aluminium nitride (Fm-3m)
functional: MACE-MPA-0 (machine-learned potential)
bulk modulus: 249 GPa
experiment: bulk modulus = 304 GPa (shock compression equation of state)

NbTi3N4 (Cmmm)
functional: PBEsol
θD from the mean sound velocity: 843.7 K

germanium(II) selenide, nanosheet, biaxially strained in plane by +2.25%
functional: r²SCAN+rVV10
calculated lowest direct bandgap: 1.030 eV

selenium disulphide (C2), (010) in-plane biaxial strain of +2%
functional: PBE+D3(BJ)
maximum first-shell Se–neighbour separation r_max: 2.421 Å
(010) out-of-plane strain: -2.477 %

IrCoNiSi6 (Imm2)
functional: PET-OMat-S (machine-learned potential)
atomic volume: 13.9 Å3/atom

ilmenite-type lithium metatantalate, [11-20], [0001] shear strain component = +5.4%
functional: r²SCAN+rVV10
calculated band gap: 4.88 eV
experiment: unstrained LiTaO3 (R3c): band gap = 4.8 eV (powder, UV-vis diffuse reflectance)

AlSc2Y3N6 (Cm), (100) in-plane biaxial strain of +0.8%
functional: MACE-MPA-0 (machine-learned potential)
elastic strain energy: 1.815 meV/atom
mean in-plane normal stress in the tension-positive convention: 2.778 GPa

Al4TeSeS2 (P3m1)
functional: PET-OMAD-S+D3(BJ) (machine-learned potential)
bulk modulus: 36 GPa